compound  symmetry  case  theory  remark  result  lab value
Mo2SSe2Te  P-3m1  -  PBE+D3(BJ)  -  ΔHf -0.62 eV/atom  -
Rb2MgCaF6  Fm-3m  +1% uniaxial strain along [001]  PBEsol  -  computed E_gap 6.55 eV  -
GeSiCSn  Cm  +1.5% biaxial strain in the (001) plane  LDA  -  computed E_gap 0.00 eV  -
InCe3  Pm-3m  -  WC  -  computed E_gap 0.00 eV  InCe3 (Cu3Au type, Pm-3m): band gap 0 eV (a metal, no gap)
Na3BN2  P21/c  +1.6% biaxial strain in the (100) plane, other dimensions held  PBEsol  -  me* 0.45 mₑ  -
CuAu-type GaCuSe2  -  -  PBE+rVV10L  -  computed E_gap 0.00 eV  GaCuSe2 (chalcopyrite): band gap 1.7 eV (direct, approximate)
PtSTe  P3m1  -  LDA  -  near-Fermi-level density of states (DOS, window half-width ≈ 0.2 eV) 0.275 states/eV per atom; mean Fermi speed 4.627 10⁵ m/s  -
TiNb2N3  C2/m  -3.6% biaxial strain in the (001) plane  PET-OMat-S (machine-learned potential)  -  strain-induced change in total energy 30.63 meV/atom; average in-plane stress (σxx + σyy)/2 (tensile > 0) -13.17 GPa  -
V2NbMoO8  Cmmm  -2% biaxial strain in the (100) plane  PET-OMat-S (machine-learned potential)  doubtful: it relaxed to a cell whose proportions differ from the given one's by over 8%  strain-induced change in total energy 7.790 meV/atom; average in-plane stress (σxx + σyy)/2 (tensile > 0) -7.779 GPa  -
Ti2Zr3Pb5O15  Cm  +1% uniaxial strain along [100]  PET-OMAD-S (machine-learned potential)  -  strain-induced change in total energy 0.295 meV/atom; uniaxial stress (tension positive) 0.699 GPa  -
pyrite-type MgTe2  Pa-3  -1.5% biaxial strain in the (111) plane  LDA  -  atomic volume 27.4 Å^3/atom  unstrained MgTe2 (Pa-3): volume 28.89 Å³/atom (diffraction)
PdYKO3  Imm2  -  PET-OMAD-S (machine-learned potential)  -  lowest optical phonon frequency at Γ (imaginary shown as negative) -103.3 1/cm  -
β-AlLi  Fd-3m  -  PET-OMAD-S (machine-learned potential)  -  Hill-averaged shear modulus GH 32.25 GPa; Hill-averaged Young's modulus 78.74 GPa; elastic stiffness constant C11 68.52 GPa; elastic stiffness constant C12 36.21 GPa; elastic stiffness constant C44 51.08 GPa; ν (Hill average) 0.221  -
ReW  Cmmm  -2% biaxial strain in the (100) plane  EAM (force field)  -  lowest optical phonon frequency at Γ (imaginary shown as negative) 127.0 1/cm  -
MgCl2  -  sheet, on the lattice of MgBr2  PBEsol  -  ⟨dNN⟩ 2.555 angstrom; vertical height h between the lowest and highest atoms 2.592 angstrom; average distance from the Cl site to its 3 nearest neighbors 2.555 angstrom  -
YScN2  P4/mmm  -  r²SCAN  -  directionally averaged hole effective mass (harmonic mean) 0.363 mₑ; Hill-averaged shear modulus GH 142.7 GPa; Hill-averaged Young's modulus 340.9 GPa; elastic stiffness constant C11 376.7 GPa; elastic stiffness constant C12 83.92 GPa  -
L12 Cu3Pd  Pm-3m  on the lattice of AuCu3  PBE  -  near-Fermi-level density of states (DOS, window half-width ≈ 0.2 eV) 0.366 states/eV per atom  -
InCuLa4O8  C2/m  -  r²SCANh  -  computed smallest valence-to-conduction band gap at the same k-point 1.239 eV  -
NbAlSr2O6  P4/mmm  -0.8% biaxial strain in the (001) plane  LDA  -  lattice constant a 3.858 angstrom; unit-cell edge length c 7.740 angstrom; D_calc 5.638 g/cm^3; ⟨dNN⟩ 2.053 angstrom; (001) out-of-plane strain 0.541 %  -
PdCoSi2  P21  -  PBE  -  ΔHf -0.41 eV/atom  -
AlScO3  R32  +1% uniaxial strain along [0001]  PET-OMAD-S (machine-learned potential)  -  atomic volume 10.1 Å^3/atom  unstrained AlScO3 (Pnma): volume 9.30 Å³/atom (283 K, diffraction)
In3AlSc2N6  P2/m  -  WC  doubtful: it includes the strain energy of another functional's geometry  ΔHf -0.75 eV/atom  -
hcp Ru  P63/mmc  +1% biaxial strain in the (0001) plane  GFN1-xTB (tight binding)  -  lowest optical phonon frequency at Γ (imaginary shown as negative) 155.6 1/cm  -
AlGaN2  P3m1  -  HSE06@PBE  -  computed E_gap 3.75 eV  -